Computed values

PET-OMAD-S (machine-learned potential) run on TiRh2 intermetallic (Cmmm, No. 65), -0.5% biaxial strain in the (001) plane (remark: without LO-TO splitting) finished: highest optical phonon frequency at Γ = 284 cm⁻¹
DFT (PBEsol) run on ordered Sr0.5Ba0.5F2 (R-3m, No. 166) (remark: without LO-TO splitting) finished: highest optical phonon frequency at Γ = 304 cm⁻¹
DFT (r2SCAN) run on SrLaAg2Pb2 intermetallic (P-3m1, No. 164) (remark: without LO-TO splitting) finished: highest optical phonon frequency at Γ = 134 cm⁻¹
DFT (PBEsol) run on Be1 Cd3 S2 Te2 (Cm, No. 8) (remark: without LO-TO splitting) finished: highest optical phonon frequency at Γ = 551 cm⁻¹
DFT (r2SCAN) run on Ga9NAs8 (P31m), +1.6% biaxial strain in the (10-10) plane (remark: doubtful: differences from other cells or methods may come from unequal k-meshes, smearings or other settings; without LO-TO splitting) finished: highest optical phonon frequency at Γ = 456 cm⁻¹
DFT (PBEsol) run on Ni4CuAgAl6 intermetallic (C2/m, No. 12) (remark: without LO-TO splitting) finished: highest optical phonon frequency at Γ = 378 cm⁻¹
PET-MAD-S 1.6+D3(BJ) (machine-learned potential) run on At2 Br3 Cl3 I1 Rb3 (Cm, No. 8) (remark: without LO-TO splitting) finished: highest optical phonon frequency at Γ = 234 cm⁻¹
SCC-DFTB (tight binding) run on 2H-silicon, +0.75% biaxial strain in the (0001) plane (remark: without LO-TO splitting) finished: highest optical phonon frequency at Γ = 505 cm⁻¹; vs lab value: unstrained Si (4-layer polytype, P63/mmc): highest zone-centre phonon 516 cm⁻¹ (powder, Raman at room temperature)
DFT (r2SCAN) run on Ge2 S3 Se1 Sn2 (R3m, No. 160), +1.12% shear strain between [1-100] and [0001] (remark: doubtful: it relaxed to a cell whose proportions differ from the given one's by over 8%; without LO-TO splitting) finished: highest optical phonon frequency at Γ = 267 cm⁻¹
DFT (r2SCAN) run on W2MoGeC4 (P3m1), -0.5% biaxial strain in the (11-20) plane (remark: without LO-TO splitting) finished: highest optical phonon frequency at Γ = 729 cm⁻¹
PET-OMat-S (machine-learned potential) run on BaLaPd2As2 (barium lanthanum palladium arsenide) (P-3m1, No. 164) (remark: without LO-TO splitting) finished: highest optical phonon frequency at Γ = 191 cm⁻¹
hybrid DFT (HSE06) run on As1 Ga4 In2 N1 P4 (P1, No. 1), +1% biaxial strain in the (100) plane, other dimensions held (remark: without LO-TO splitting) finished: highest optical phonon frequency at Γ = 533 cm⁻¹
MACE-MPA-0 (machine-learned potential) run on Sr4OSe3 (Pmmm) (remark: without LO-TO splitting) finished: highest optical phonon frequency at Γ = 234 cm⁻¹
DFT (r2SCAN) run on TaGe (tantalum germanide) (I4_1md, No. 109) (remark: without LO-TO splitting) finished: highest optical phonon frequency at Γ = 256 cm⁻¹
SevenNet-l3i5 (machine-learned potential) run on Y3RuZn2 (P4/mmm) (remark: without LO-TO splitting) finished: highest optical phonon frequency at Γ = 193 cm⁻¹
DFT (PBEsol) run on Cu2SiS3 (Cmc21), -3% biaxial strain in the (001) plane, other dimensions held (remark: without LO-TO splitting) finished: highest optical phonon frequency at Γ = 581 cm⁻¹